First-principles data

1. Fe2CoNi (space group P4/mmm): PET-OMat-S (machine-learned potential) formation energy per atom -0.01 eV atom⁻¹
2. SiSb2O7 (space group #176): PBEsol formation energy per atom -1.32 eV atom⁻¹
3. ordered TiTa0.5Nb0.5O4 (space group #21): MACE-MPA-0 (machine-learned potential) formation energy per atom -2.98 eV atom⁻¹
4. ScNbSi2 (space group Pmc21): MACE-MPA-0 (machine-learned potential) formation energy per atom -0.70 eV atom⁻¹
5. potassium rubidium gold antimonide (KRb2Au3Sb2) (space group #166): PBE formation energy per atom -0.46 eV atom⁻¹
6. MnCoPdNi (space group Pmm2): SevenNet-0 (machine-learned potential) formation energy per atom 0.03 eV atom⁻¹
7. epsilon-Ag3Sn (space group Pmmn): PET-MAD-S 1.6 (machine-learned potential) formation energy per atom 0.03 eV atom⁻¹; vs measured: formation enthalpy -16.7 kJ/mol, or -0.0433 eV/atom (ε, 298 K, nominal composition Ag0.744Sn0.256, tin solution calorimetry)
8. ordered Al0.5In0.5GaZnO4 (space group #6): PBEsol formation energy per atom -1.94 eV atom⁻¹
9. WC-type NbN (space group P-6m2): PBEsol formation energy per atom -1.33 eV atom⁻¹; vs measured: NbN (phase not stated): formation enthalpy -56.2 kcal/mol (298 K)
10. WMoO6 (space group Pm): PBE (remark: doubtful: it includes the strain energy of another functional's geometry) formation energy per atom -1.99 eV atom⁻¹
11. K4ZnP2 (space group R-3m): r2SCAN (remark: doubtful: it includes the strain energy of another functional's geometry) formation energy per atom -0.53 eV atom⁻¹
12. TiMoAlC (space group P-3m1): PET-MAD-S 1.6 (machine-learned potential) formation energy per atom -0.51 eV atom⁻¹
13. RuCoNiPt2Al5 (space group Amm2): PET-OMat-S (machine-learned potential) formation energy per atom -0.79 eV atom⁻¹
14. chalcopyrite silver indium selenide: PBE formation energy per atom -0.43 eV atom⁻¹; vs measured: formation enthalpy -241.8 kJ/mol
15. rocksalt sodium fluoride (space group #225): PBE formation energy per atom -2.71 eV atom⁻¹; vs measured: formation enthalpy -575.4 kJ/mol (298 K, NIST-JANAF thermochemical tables)
16. antifluorite lithium selenide (space group #225): PET-MAD-S 1.6 (machine-learned potential) formation energy per atom -1.44 eV atom⁻¹; vs measured: formation enthalpy -442.3 kJ/mol (calorimetry)
17. Y2FeCo3B4 (space group C222): MACE-MPA-0 (machine-learned potential) formation energy per atom -0.54 eV atom⁻¹
18. marcasite-type nickel diarsenide: MACE-MPA-0 (machine-learned potential) formation energy per atom -0.26 eV atom⁻¹
19. HZn2PO5 (space group #2): r2SCAN formation energy per atom -1.96 eV atom⁻¹
20. Zr3TiSe8 (space group Pmm2), sheet, 1 layer: PET-OMat-S+D3(BJ) (machine-learned potential) formation energy per atom -1.05 eV atom⁻¹
21. Al5GaAs3I3 (space group Cm): LDA (remark: doubtful: it includes the strain energy of another functional's geometry) formation energy per atom -0.28 eV atom⁻¹
22. Ni2B (space group I4/mcm): PBE formation energy per atom -0.30 eV atom⁻¹; vs measured: formation enthalpy -63.8 kJ/mol (tetragonal, 298 K)
23. ordered Sc0.5Al0.5N (space group #12): r2SCAN formation energy per atom -1.70 eV atom⁻¹
24. ordered SrHf0.5Ti0.5O3 (space group #225): SevenNet-l3i5 (machine-learned potential) formation energy per atom -3.25 eV atom⁻¹